DFT results

Crystal & Space group & System & Functional & Remark & Result & experiment \\
\hline
Tl₂Te (dithallium telluride) & P-3m1 & - & r2SCAN+rVV10 & - & G 12 GPa; modulus of elasticity 30.6 GPa & - \\
K3Sc(O2)3 & R-3c & - & r2SCAN & - & atomic volume 17.8 A^3/atom & - \\
GdAg3 & Pm-3m & - & r2SCAN & - & G 17 GPa; modulus of elasticity 48 GPa & - \\
Th₃NbIn₂Sn₃ & Cmcm & - & r2SCAN & - & atomic volume 26.8 A^3/atom & - \\
HfPtAl & P6₃/mmc & - & r2SCAN & - & net magnetization 0.12 Bohr magnetons per atom & - \\
TiTc₂O₆ & P-31m & non-spin-polarized & r2SCAN+U & - & atomic volume 10.2 A^3/atom & - \\
TlLuSe₂ & R-3m & - & HSE06+D3 & - & atomic volume 26.7 A^3/atom & - \\
wurtz-stannite Li₂CdSiS₄ & - & - & r2SCAN & - & r2SCAN high-frequency relative permittivity 4.34 & - \\
LiMnVO4 & Cmcm & - & PBE & - & computed direct gap Eg^dir 1.32 eV & - \\
LaRe₂Ni₉ & R-3m & non-spin-polarized & r2SCAN & - & atomic volume 12.7 A^3/atom & - \\
Cs₂Te₅ & Cmcm & - & HSEsol & - & computed band gap Eg 0.92 eV & - \\
La₈Ru₃I₂Cl₂ & C2/m & - & r2SCAN+rVV10 & - & mass per unit volume 6.18 g/cm³; energy above the lowest-energy combination of other phases 32 meV atom⁻¹; E_coh per atom 5.00 eV per atom; total density of states (TDOS) at EF 0.51 per eV per atom & - \\
Y2Mg3Sb4 & P-3m1 & - & r2SCAN & - & mass per unit volume 4.63 g/cm³; energy above the lowest-energy combination of other phases 51 meV atom⁻¹; E_coh per atom 3.48 eV per atom & - \\
CoB (cobalt monoboride) & P2₁3 & - & r2SCAN & - & atomic volume 7.8 A^3/atom & CoB (Pnma): volume = 7.86 Å³/atom (diffraction) \\
BaTiO₃ (barium titanium oxide) & Cmc2₁ & - & r2SCAN & - & computed band gap Eg 2.53 eV & BaTiO3 (perovskite): band gap = 3.4 eV (thermal gap (electron-hole ionisation enthalpy), extrapolated to 0 K) \\
Na₃Fe₂CuAs₃ & Cmme & - & r2SCAN & - & ΔEf -0.42 eV per atom & - \\
YFe₄Cu₂ & P4₂/mnm & - & r2SCAN & - & atomic volume 14.7 A^3/atom & - \\
ScHBr₂ & P6₃/mmc & - & derived from G0W0 with the Bethe-Salpeter equation (from r2SCAN) & - & computed distance of the optical gap E_opt from 4.4 eV 0.55 eV & - \\
Dy₂O₃ (dysprosium(III) oxide) & P6₃22 & - & HSE06 & 4f levels left out & computed band gap Eg 4.32 eV & Dy2O3 (Ia-3): band gap = 5.0 eV \\
Pd3BrCl5 & P-1 & gap: HSE06, wavelength: 2000, thickness: 500 & an independent-particle absorption spectrum (r2SCAN+rVV10, shifted to HSE06's gap) & - & computed absorption onset relative to the band gap 0.51 eV; polarization anisotropy of the absorption onset 0.18 eV; optical absorption coefficient α at 2000 nm 0.00 per μm; photovoltaic efficiency limit for an absorber thickness of 500 nm 8.3 %; refractive index at 2000 nm 2.19; Δn at 2000 nm 0.619 & - \\
CdSi₂Te & P222₁ & - & r2SCAN & - & ΔEf 0.15 eV per atom & - \\
Hf₃CO₄ & R-3m & - & r2SCAN & - & computed band gap Eg 1.56 eV & - \\
SrCa2Br6 & P-31m & - & PBE & - & atomic volume 39.9 A^3/atom & - \\
Ti2TaN3 & Immm & - & r2SCAN & - & ΔEf -1.66 eV per atom & - \\